Simulation summary

We ran rev-vdW-DF2 on BiN (space group C2/m, No. 12) and found that its average volume per atom is 35.2 Å^3/atom.
We ran r²SCAN+rVV10 on InCu (space group Pmma, No. 51) and found that its average volume per atom is 16.8 Å^3/atom.
We ran HSE06 on Mg₆RhAg (space group I4/mmm, No. 139) and found that its average volume per atom is 19.3 Å^3/atom.
When TiHf2Ga (space group P4/mmm) is calculated with PET-OMat-S (machine-learned potential), the average volume per atom is 18.8 Å^3/atom.
When Mo2C (space group P-3m1) is calculated with PET-MAD-S 1.6 (machine-learned potential), the average volume per atom is 12.6 Å^3/atom.
We ran GFN1-xTB (tight binding) on 4H-Ge (uniaxial strain ∥ [11-20]: -0.8%) and found that its average volume per atom is 24.3 Å^3/atom. Measurements on unstrained Ge (Fd-3m) find a volume of 22.63 Å³/atom (diffraction).
We ran MS1 on LuRuIn5 (space group P4/mmm) and found that its average volume per atom is 22.2 Å^3/atom.
When Mg3Au3Ge (space group R-3m) is calculated with AM05, the average volume per atom is 19.3 Å^3/atom.
When TaNb₂W₂Ti (space group Cmmm, No. 65) is calculated with HSE06, the average volume per atom is 17.0 Å^3/atom.
When Ti₃MoWAl (space group I4/mmm, No. 139) is calculated with HSE06, the average volume per atom is 16.0 Å^3/atom.
When Cu₂ZrTe₃ (space group C2/m, No. 12) (under 4 GPa) is calculated with MACE-MPA-0 (machine-learned potential), the average volume per atom is 23.3 Å^3/atom.
We ran r²SCAN on GaAl₃As₃Sb (space group P3m1, No. 156) (+1.2% (0001) biaxial strain) and found that its average volume per atom is 24.9 Å^3/atom.
When Pd7Zn (space group I4/mmm) is calculated with r²SCAN, the average volume per atom is 14.7 Å^3/atom.
When Pt₃O₈ (space group R-3, No. 148) is calculated with SevenNet-0 (machine-learned potential), the average volume per atom is 11.0 Å^3/atom.
We ran LDA on Rb2NaGaI4 (space group P2/m) and found that its average volume per atom is 37.7 Å^3/atom.
We ran PET-OMAD-S (machine-learned potential) on CaMgTi₂O₆ (space group R3, No. 146) and found that its average volume per atom is 11.0 Å^3/atom.